First-principles data

* ordered InP0.25As0.75 [Fmm2]: DFT-LDA V/N 27 Å³/atom
* SrMgSeTe [R3m]: GGA-PBE (remark: without LO-TO splitting) highest optical phonon frequency at Γ 227 cm⁻¹
* ZrAgTeSe [R3m], at 8 GPa: BLYP calculated E_gap 0.0 eV
* TiSe2 [Pca21], at 2 GPa: DFT-LDA (remark: doubtful: it includes the strain energy of another functional's geometry) enthalpy relative to the P42/nmc phase -186.3 meV/atom
* NaGeN [P63mc]: MS2 (remark: doubtful: it includes the strain energy of another functional's geometry) enthalpy of formation -0.2 eV atom⁻¹
* BAlAs2 [P-4m2]: GGA-PBE (remark: without LO-TO splitting) highest optical phonon frequency at Γ 592 cm⁻¹
* ZnO (zinc monoxide) [P42/mnm], -0.5% biaxial strain in the (001) plane: PBE+D3(BJ) calculated E_gap 0.8 eV [lab value: unstrained ZnO (P63mc): band gap = 3.37 eV (300 K)]
* AlB3N2Sb2 [Pmm2]: rev-vdW-DF2 density of states N(E) averaged over approximately EF ± 0.2 eV 0.109 states/eV per atom
* YScInN3 [P3m1]: GGA-PBEsol effective mass of electrons 0.47 m_e
* perovskite caesium calcium fluoride: GGA-PBEsol (remark: doubtful) mh* (harmonic average over directions) 3.429 m_e
* Ga6Al2NP7 [Pm], -0.8% biaxial strain in the (100) plane: GGA-PBE longest center-to-vertex distance in the P coordination polyhedron 2.418 angstrom, lattice strain perpendicular to the (100) planes 0.481 %
* BaPbTi2O6 [P4/mmm], -2.25% biaxial strain in the (001) plane, other dimensions held: GGA-PBEsol avg. NN distance rNN 2.099 angstrom, shortest Ti–neighbor distance in the first coordination shell 1.931 angstrom, longest center-to-vertex distance in the Ti coordination polyhedron 1.998 angstrom
* Pb2HfTiO6 [I4/m]: GGA-PBEsol unit cell dimension a 5.638 angstrom, length of lattice vector c 8.076 angstrom, density 9.533 g/cm³, avg. NN distance rNN 2.110 angstrom
* ordered Sn0.125Si0.875C [R3m]: PET-MAD-S 1.6 (machine-learned potential) enthalpy of formation -0.1 eV atom⁻¹
* Li2SnWO6 [P4/m], at 10 GPa: LAK (remark: doubtful) effective mass of electrons 1.62 m_e
* VRuSi [P31m], on the lattice of WRuSi: DFT-LDA spin polarization near the Fermi level 21.63 %, maximum spin magnetic moment on a single atom 0.305 μ_B
* Zr5VN6 [C2/m]: r²SCAN (remark: doubtful: it includes the strain energy of another functional's geometry) enthalpy of formation -1.9 eV atom⁻¹
* HfZrCrN3 [P3m1]: SevenNet-l3i5 (machine-learned potential) (remark: not the ground state) minimum optical phonon frequency ω_min at the Γ point (imaginary modes negative) 95.70 cm⁻¹
* fct PtCo: WC (remark: not the ground state; doubtful: the run may have ended in a false, metastable or unconverged electronic or spin state) density of states N(E) averaged over approximately EF ± 0.4 eV 1.521 states/eV per atom, maximum spin magnetic moment on a single atom 1.528 μ_B [lab value: ordered moment = 1.7 μB (for Co, on a powder)]
* anatase IrO2 [I41/amd]: r2SCAN+D3(BJ) V/N 12 Å³/atom [lab value: IrO2 (P42/mnm): volume = 10.68 Å³/atom (diffraction)]
* Ti3WIrCu5 [Amm2], at 6 GPa: DFT-LDA density of states N(E) averaged over approximately EF ± 0.2 eV 0.645 states/eV per atom
* 4H-carborundum: HSE calculated minimum direct band gap 4.417 eV [lab value: SiC (3C, F-43m): smallest direct gap = 6.0 eV (298 K)]
* scheelite thorium orthogermanate, -1.5% biaxial strain in the (001) plane: r²SCAN minimum optical phonon frequency ω_min at the Γ point (imaginary modes negative) 110.0 cm⁻¹, average high-frequency dielectric constant 4.098, long-wavelength refractive index n∞ averaged over polarisation directions 2.024, optical anisotropy Δn (ne − no) 0.013 [lab value: unstrained ThGeO4 (I41/amd): refractive index = 1.954 (at 589 nm, along c, polarizing microscope)]
* Ti2ZrSnO8 [I-4], -1.2% uniaxial strain along [001]: GGA-PBEsol mean transverse normal strain 0.247 %